First-principles data

When BaCaRu₂O₆ (I4̄2m) is calculated with SevenNet-0 (machine-learned potential) (remark: without LO-TO splitting), the highest Γ-point phonon frequency is 516 cm^-1.
When NbMo₅ (Cmmm) is calculated with RPBE, the DOS near EF (about ±0.2 eV) is 0.553 states/eV per atom.
We ran DFT (PBE) on RhCo₄Ni (P3m1) (pressurized to 4 GPa) and found that its magnetic moment is 1.29 μ_B/atom.
When hexagonal chromium disilicide (pressurized to 4.5 GPa) is calculated with GW (G0W0@PBE), the calculated band-gap energy is 0.47 eV. When CrSi2 (P6222) at ambient pressure is measured, the band gap is 0.3 eV (300 K).
We ran DFT-LDA on PdTeSe (P3m1) (remark: doubtful) and found that its average vF is 5.887 10⁵ m/s.
We ran MACE-MPA-0 (machine-learned potential) on Zr₂InS₃ (P3̄m1) (pressurized to 1 GPa) and found that its cell volume per atom is 20.8 Å^3/atom.
When delta-MoN (P63mc) (started as P63mc) is calculated with DFT (PBEsol), the cell volume per atom is 9.8 Å^3/atom. As measured, MoN (P63mc) has a volume of 10.01 Å³/atom (diffraction).
When a freestanding sheet of CdSeMoO₆ (biaxial strain ε∥ = -3%) is calculated with r2SCAN meta-GGA, the effective mass of electrons is 1.51 m_e.
We ran DFT (PBE) on Ta₆CAsN₄ (Pm) (uniaxially strained by +2% along [100]) and found that its lattice parameter a is 5.557 Å, its lattice constant b is 5.995 Å, its cell length c is 5.460 Å, its D_calc is 13.00 g cm⁻³, its mean distance to the closest neighbouring atom is 2.131 Å and its shortest Ta nearest-neighbour distance is 2.030 Å.
We ran r2SCAN meta-GGA on ThAl (Cmcm) (ε = +3.6% along [100], all other strain components zero) and found that its mean distance to the closest neighbouring atom is 2.944 Å, its shortest Th nearest-neighbour distance is 3.227 Å and its longest Th bond length in the first coordination shell is 3.369 Å.
When Fe2IrPd (P4/mmm) (+0.8% biaxial strain in the (001) plane) is calculated with RPBE (remark: doubtful: the average over energy may be far from the value at the Fermi level itself, and can even change the other way), the DOS near EF (about ±0.4 eV) is 0.751 states/eV per atom.
When TiPtSi₂ (Pmn2₁) (-2% (100) biaxial strain) is calculated with DFT (PBE), the lattice parameter a is 4.138 Å, the lattice constant b is 5.544 Å, the cell length c is 5.008 Å, the D_calc is 8.648 g cm⁻³, the mean distance to the closest neighbouring atom is 2.537 Å and the shortest Ti nearest-neighbour distance is 2.569 Å.